{"compound": "SiGe", "space_group": "Iba2", "method": "DFT-PBEsol", "unit-cell edge length a [Å]": 6.769, "lattice constant b [Å]": 6.770, "unit-cell edge length c [Å]": 6.771}
{"compound": "ordered Sc0.8Al0.2N", "space_group": "Immm", "method": "DFT (r2SCAN)", "unit-cell edge length a [Å]": 3.114, "lattice constant b [Å]": 4.459, "unit-cell edge length c [Å]": 15.57, "calculated density [g/cm³]": 4.253, "mean distance to the closest neighbouring atom [Å]": 2.176, "minimum atomic pair distance r_min [Å]": 2.117}
{"compound": "Bi2Sb2S3Te3", "space_group": "Cm", "method": "PBE+D3(BJ)", "unit-cell edge length a [Å]": 7.164, "lattice constant b [Å]": 4.135, "unit-cell edge length c [Å]": 19.21, "calculated density [g/cm³]": 6.710, "mean distance to the closest neighbouring atom [Å]": 2.909, "avg. distance from S to its 3 NNs [Å]": 2.870}
{"compound": "W2SSeTe2", "space_group": "P3m1", "system": "Br substituting for Se, 1 in 4", "method": "r²SCAN+D3(BJ)", "unit-cell edge length a [Å]": 3.375, "unit-cell edge length c [Å]": 13.47, "average nearest-neighbor distance at the 3-coordinate dopant site [Å]": 2.632, "relative change in volume per atom [%]": -0.151}
{"compound": "HgIn2", "space_group": "I4/mmm", "system": "Cd atom occupying an In lattice site (CdIn), Cd doping level: 10%", "method": "DFT-PBEsol", "unit-cell edge length a [Å]": 3.327, "unit-cell edge length c [Å]": 13.16, "average nearest-neighbor distance at the 12-coordinate dopant site [Å]": 3.238, "relative change in volume per atom [%]": -1.507}
{"compound": "ZnAl2SnO6", "space_group": "P-3m1", "method": "DFT-PBEsol", "unit-cell edge length a [Å]": 3.097, "unit-cell edge length c [Å]": 13.61}
{"compound": "CdZn5Se5Te", "space_group": "Cm", "system": "Cu atom occupying a Zn lattice site (CuZn) (site 3 of 5), Cu doping level: 6.67%", "method": "DFT (r2SCAN)", "unit-cell edge length a [Å]": 15.28, "lattice constant b [Å]": 4.063, "unit-cell edge length c [Å]": 9.836, "average nearest-neighbor distance at the 4-coordinate dopant site [Å]": 2.429, "relative change in volume per atom [%]": -0.682}
{"compound": "WMo3Se2Te6", "space_group": "P3m1", "method": "r²SCAN+rVV10", "unit-cell edge length a [Å]": 3.479, "unit-cell edge length c [Å]": 27.85}
{"compound": "HfZrTiN3", "space_group": "P3m1", "system": "C atom occupying a N lattice site (CN) (next to 3 Hf and 3 Zr), 1-in-12 replacement", "method": "DFT-PBEsol", "unit-cell edge length a [Å]": 3.146, "unit-cell edge length c [Å]": 7.644, "average nearest-neighbor distance at the 6-coordinate dopant site [Å]": 2.250, "relative change in volume per atom [%]": 0.690}
{"compound": "Si3CGe2", "space_group": "Cm", "method": "DFT-PBE", "unit-cell edge length a [Å]": 6.354, "lattice constant b [Å]": 11.03, "unit-cell edge length c [Å]": 3.640}
{"compound": "ordered Bi2S0.5Se2.5", "system": "Pb atom occupying a Bi lattice site (PbBi) (site 2 of 4) in a sheet, 1-in-8 replacement", "method": "DFT-PBEsol", "unit-cell edge length a [Å]": 4.099, "lattice constant b [Å]": 7.082, "thickness between the outermost atoms [Å]": 7.026, "average nearest-neighbor distance at the 6-coordinate dopant site [Å]": 2.937, "relative variation of the area per atom [%]": 0.206}
{"compound": "In5P4As", "space_group": "Cm", "method": "DFT-PBE", "unit-cell edge length a [Å]": 7.355, "lattice constant b [Å]": 4.246, "unit-cell edge length c [Å]": 17.50}
{"compound": "TaPbSe2", "space_group": "P-6m2", "lab value": "a = 3.447, c = 9.353 Å (295 K, powder X-ray diffraction)", "method": "DFT (r2SCAN)", "unit-cell edge length a [Å]": 3.469, "unit-cell edge length c [Å]": 9.413}
{"compound": "dinickel boride", "space_group": "I4/mcm", "lab value": "a = 4.991, c = 4.247 Å (XRD), density 7.9 g/cm³ (CuAl2 type)", "method": "DFT-PBE", "unit-cell edge length a [Å]": 4.971, "unit-cell edge length c [Å]": 4.262, "calculated density [g/cm³]": 8.084, "mean distance to the closest neighbouring atom [Å]": 2.131, "minimum atomic pair distance r_min [Å]": 2.131}
{"compound": "SnPtSe4", "system": "sheet", "method": "DFT-PBE", "unit-cell edge length a [Å]": 3.809, "lattice constant b [Å]": 6.581, "mean distance to the closest neighbouring atom [Å]": 2.570, "thickness between the outermost atoms [Å]": 3.018, "avg. distance from Se to its 3 NNs [Å]": 2.634}
{"compound": "rock-salt barium sulfide", "space_group": "Fm-3m", "lab value": "a = 6.39 Å (rock salt)", "method": "DFT-PBEsol", "unit-cell edge length a [Å]": 6.344}
{"compound": "rutile osmium dioxide", "lab value": "a = 4.51, c = 3.19 Å (tetragonal)", "method": "DFT (r2SCAN)", "unit-cell edge length a [Å]": 4.484, "unit-cell edge length c [Å]": 3.208}
{"compound": "CsCl-type LuAg", "system": "Cd atom occupying an Ag lattice site (CdAg), 1-in-16 replacement", "method": "DFT-PBE", "unit-cell edge length a [Å]": 3.567, "average nearest-neighbor distance at the 8-coordinate dopant site [Å]": 3.133, "relative change in volume per atom [%]": 0.639}
{"compound": "InGa2Al2Sb5", "space_group": "R3m", "method": "DFT-PBEsol", "unit-cell edge length a [Å]": 4.396, "unit-cell edge length c [Å]": 53.89, "calculated density [g/cm³]": 5.064, "mean distance to the closest neighbouring atom [Å]": 2.672, "minimum atomic pair distance r_min [Å]": 2.639}
{"compound": "B2 RuTi", "lab value": "a = 3.06 Å (CsCl type)", "method": "DFT-PBE", "unit-cell edge length a [Å]": 3.080, "calculated density [g/cm³]": 8.467, "mean distance to the closest neighbouring atom [Å]": 2.667, "minimum atomic pair distance r_min [Å]": 2.667}
{"compound": "ordered CdS0.2Te0.8", "space_group": "R3m", "system": "Sb atom occupying a Te lattice site (SbTe) (site 1 of 4), Sb doping level: 8.33%", "method": "DFT (LDA)", "unit-cell edge length a [Å]": 4.435, "unit-cell edge length c [Å]": 54.72, "average nearest-neighbor distance at the 4-coordinate dopant site [Å]": 2.703, "relative change in volume per atom [%]": -0.372}
{"compound": "TiO2", "space_group": "Pnma", "method": "DFT-PBEsol", "unit-cell edge length a [Å]": 5.913, "lattice constant b [Å]": 3.719, "unit-cell edge length c [Å]": 9.031}
{"compound": "BaMg2", "system": "(10-10)-oriented film, thickness ≈ 11 Å", "method": "DFT-PBEsol", "unit-cell edge length a [Å]": 6.553, "lattice constant b [Å]": 10.44, "mean distance to the closest neighbouring atom [Å]": 3.297, "thickness between the outermost atoms [Å]": 9.498}
{"compound": "InAs", "space_group": "I-4m2", "system": "S substituting for As, under -3% of biaxial strain in the (001) plane, 1 in 16", "method": "DFT-PBEsol", "unit-cell edge length a [Å]": 4.175, "unit-cell edge length c [Å]": 6.314, "average nearest-neighbor distance at the 4-coordinate dopant site [Å]": 2.627, "relative change in volume per atom [%]": 0.390}
{"compound": "2H-silicon carbide", "system": "In atom occupying a Si lattice site (InSi), 1-in-18 replacement", "method": "DFT-PBEsol", "unit-cell edge length a [Å]": 3.100, "unit-cell edge length c [Å]": 5.112, "average nearest-neighbor distance at the 4-coordinate dopant site [Å]": 2.134, "relative change in volume per atom [%]": 2.692}
{"compound": "quartz (silica)", "space_group": "P3_121", "system": "N atom occupying an O lattice site (NO), 1-in-18 replacement", "method": "DFT-PBE", "unit-cell edge length a [Å]": 5.040, "unit-cell edge length c [Å]": 5.519, "average nearest-neighbor distance at the 2-coordinate dopant site [Å]": 1.707, "relative change in volume per atom [%]": 1.046}
{"compound": "rock-salt cesium fluoride", "lab value": "a = 6.01 Å (cF8)", "method": "DFT-PBE", "unit-cell edge length a [Å]": 6.108}
{"compound": "Mg2GeSiN4", "space_group": "Pc", "method": "DFT-PBEsol", "unit-cell edge length a [Å]": 5.084, "lattice constant b [Å]": 6.551, "unit-cell edge length c [Å]": 5.380, "calculated density [g/cm³]": 3.806, "mean distance to the closest neighbouring atom [Å]": 1.859, "angle β between the conventional lattice vectors a and c [degrees]": 90.04}
{"compound": "PbLi2Sn", "space_group": "Fm-3m", "method": "DFT-PBE", "unit-cell edge length a [Å]": 7.023, "calculated density [g/cm³]": 6.517, "mean distance to the closest neighbouring atom [Å]": 3.041, "minimum atomic pair distance r_min [Å]": 3.041}
{"compound": "ZrTiO4", "space_group": "P21", "lab value": "ZrTiO4 (orthorhombic, Pbcn): density 5.15 g/cm³ (theoretical density from unit cell)", "method": "DFT (r2SCAN)", "unit-cell edge length a [Å]": 4.984, "lattice constant b [Å]": 5.069, "unit-cell edge length c [Å]": 5.158, "calculated density [g/cm³]": 5.241, "mean distance to the closest neighbouring atom [Å]": 1.992, "angle β between the conventional lattice vectors a and c [degrees]": 99.11}
{"compound": "Ta2NbN3", "space_group": "P-6", "system": "Zr substituting for Ta (3-fold site), 1 in 12", "method": "DFT-PBEsol", "unit-cell edge length a [Å]": 5.195, "unit-cell edge length c [Å]": 2.901, "average nearest-neighbor distance at the 3-coordinate dopant site [Å]": 2.098, "relative change in volume per atom [%]": 0.471}
{"compound": "NbS2", "system": "sheet", "method": "DFT-PBE", "unit-cell edge length a [Å]": 3.341, "mean distance to the closest neighbouring atom [Å]": 2.483, "thickness between the outermost atoms [Å]": 3.126, "avg. distance from Nb to its 6 NNs [Å]": 2.483}